Calculated properties

crystal, symmetry, method, result, expt.
α-GeS, -, HSE06, theoretical smallest valence-to-conduction band separation at the same k-point 1.71 eV; theoretical band-gap energy (incl. SOC) 1.71 eV, "smallest direct gap = 1.6 eV (single crystal, room-temperature absorption), band gap = 1.6 eV"
Hg2WO4, "C2/c, no. 15", HSEsol, theoretical smallest valence-to-conduction band separation at the same k-point 3.29 eV; theoretical band-gap energy (incl. SOC) 2.98 eV; calculated density 9.52 g/cc; energy above the lowest-energy combination of other phases 11 meV atom⁻¹, -